At the HSE06@PBE level, monoclinic K2Se5Sn2 (space group No. 15) (at 1.5 GPa) shows a theoretical smallest direct gap of 1.784 eV.

According to PBEsol+SOC, an ultrathin sheet of ReS4Ti (-0.75% biaxial strain in its plane) has a work function of 5.79 eV.

At the DFT-PBE level, an ultrathin sheet of S2Se4Sn3 shows an ionization energy of 6.25 eV.

At the SCAN level, karrooite (MgO5Ti2) (+2% biaxial strain in the (100) plane) (remark: doubtful) shows a mean electron effective mass of 2.00 m_e.

According to r2SCAN+D4, demicheleite-(Cl) (BiClS) (space group No. 62) has a theoretical band gap of 2.08 eV. Measurements on it find a band gap of 1.89 eV (experimental value quoted from Springer Materials).

At the SevenNet-l3i5 (machine-learned potential) level, orthorhombic CuF4In (space group No. 65) shows a volume of 14.6 Å³/atom.

At the rigid-ion Morse (force field) level, BaSrZrSnO6 (space group Pmmm) (remark: without LO-TO splitting) shows a highest zone-center phonon frequency of 877 cm-1.

At the EAM (force field) level, monoclinic FeNi2Pt3 (space group No. 10) (+1.6% biaxial strain in the (001) plane) shows a volume of 12.9 Å³/atom.

According to PBE+rVV10L, cubic perovskite BaO3Ru has a density of states within about 0.2 eV of the Fermi level of 0.537 states/eV per atom, a spin polarisation near the Fermi level of -0.51 % and a largest spin moment on one atom of 1.097 μB.

At the PET-OMAD-S (machine-learned potential) level, marcasite FeS2 (space group No. 58) (-2% biaxial strain in the (001) plane) shows an energy relative to the unstrained cell of 12.16 meV/atom and a mean in-plane stress, positive in tension of -7.661 GPa.

At the PBE0@PBE level, tetragonal Cd2SSe (space group No. 115) (+1% uniaxial strain along [100]) shows a theoretical band gap of 2.34 eV.

At the DFT-r2SCAN level, orthorhombic CoFe (space group No. 38) shows a density of states within about 0.2 eV of the Fermi level of 0.524 states/eV per atom, a spin polarisation near the Fermi level of -52.18 % and a largest spin moment on one atom of 2.850 μB. In the lab, CoFe (ordered CsCl type, Pm-3m) shows an ordered moment of 3.05 μB (for Fe, approximate).